1. Li3CeBi2 in P-3m1, -1.5% biaxial strain in the (10-10) plane: PBEsol magnetic moment 0.16 μB per atom
2. K2 Pt1 Sb2 in Cmcm, no. 63: HSE06 calculated E_gap 1.12 eV
3. P4 Si3 in Fd-3m, no. 227: MS1 (remark: doubtful) N(E) within ~0.4 eV of EF 0.293 states/eV per atom
4. Hg1 Pd1 Ta1 in P4/nmm, no. 129, in the HgHfPd lattice: r2SCAN calculated E_gap 0.00 eV
5. cubic perovskite BaMoO3 in Pm-3m: r2SCAN a 4.039 Å, mass per unit volume 7.090 g/cc, mean nearest-neighbor separation 2.187 Å, shortest bond length from Ba to its first coordination sphere 2.856 Å, longest center-to-vertex distance in the Ba coordination polyhedron 2.856 Å; vs experiment: a = 4.04 Å (perovskite type), density 7.079 g/cm³ (perovskite type, X-ray cell volume)
6. Al3 Cu1 Ga1 In1 S8 in R3m, no. 160: HSE06 V/N 18.6 Å^3/atom
7. Ca2PtH4 in I4/mmm: mBEEF (remark: doubtful: the gap is so narrow that the bands may be inverted) effective mass of electrons 0.17 m₀
8. Hf4AsN2S in P-6m2: PET-OMat-S (machine-learned potential) C44 134.0 GPa, ν (Hill average) 0.250, longitudinal wave speed cL in a polycrystal 5.157 km s⁻¹, transverse sound velocity vt of the polycrystalline aggregate 2.977 km s⁻¹, Debye temperature from elastic constants 399.6 K
9. Au1 K1 O2 in Cmcm, no. 63: PBEsol formation energy from the elements -0.87 eV per atom
10. Ge1 Pb1 Si8 in R3m, no. 160: v2-sregTM N(E) within ~0.2 eV of EF 0.109 states/eV per atom
11. Bi1 In3 Te4 in I4/mmm, no. 139: r2SCAN (remark: without LO-TO splitting) highest-frequency Γ mode without LO–TO splitting 100 cm^-1
12. Ga1 O4 V1 in I-4, no. 82, pressurized to 2 GPa: HSE06 mass per unit volume 2.957 g/cc, mean nearest-neighbor separation 1.714 Å, shortest bond length from V to its first coordination sphere 1.692 Å, longest center-to-vertex distance in the V coordination polyhedron 1.692 Å, change in cell volume -16.86 %
13. Ba4 O3 in P-43m, no. 215: PBEsol isotropic shear modulus μ (Hill approximation) 9.87 GPa, Hill-averaged Young's modulus 27.09 GPa, C11 43.73 GPa, C12 31.12 GPa, C44 13.33 GPa, ν (Hill average) 0.372
14. InGaTe2 in Cm: GAM (remark: doubtful: it relaxed to a cell whose proportions differ from the given one's by over 8%) V/N 39.1 Å^3/atom
15. MgPb3SnSe5 in R3m: r2SCAN softest optical mode frequency at q = 0 (negative if unstable) 31.30 cm^-1
16. Au2 Cl4 Zn1 in I-42m, no. 121: PBEsol mass per unit volume 5.434 g/cc, mean nearest-neighbor separation 2.344 Å, a 6.204 Å, length of lattice vector c 9.546 Å, avg. distance from Au to its 4 NNs 2.531 Å
17. Cu1 Ga2 Li1 Se4 in I-42m, no. 121, uniaxial [100] strain of +0.5%: PBEsol calculated lowest direct bandgap 0.497 eV
18. δ-AuSn in P6₃/mmc, no. 194, +2.4% equibiaxial strain in (0001): vdW-DF V/N 27.0 Å^3/atom; vs experiment: unstrained AuSn (P63/mmc): volume 22.35 Å³/atom (diffraction)
19. Bi2 Cu1 O6 Ru1 in R3, no. 146, pressurized to 2 GPa: r2SCAN (remark: not the ground state) max. atomic spin moment ms 1.398 μB
20. Ag3 Mg2 Nb1 in P4/mmm, no. 123: PBEsol V/N 17.3 Å^3/atom
21. Au1 Br3 Cl1 Rb2 in Amm2, no. 38: MACE-MPA-0 (machine-learned potential) incompressibility 8 GPa
22. HfTa3N4 in Pmmm: r2SCAN V/N 10.9 Å^3/atom
23. Bi1 O6 Sb1 Sr2 in R-3, no. 148, pressurized to 4 GPa: CHGNet 0.3.0 (machine-learned potential) V/N 14.7 Å^3/atom
24. Al2 B1 Ga1 P4 in R3m, no. 160, +2.4% equibiaxial strain in (0001): PBEsol elastic strain energy 12.29 meV per atom, average in-plane stress (σxx + σyy)/2 (tensile > 0) 4.375 GPa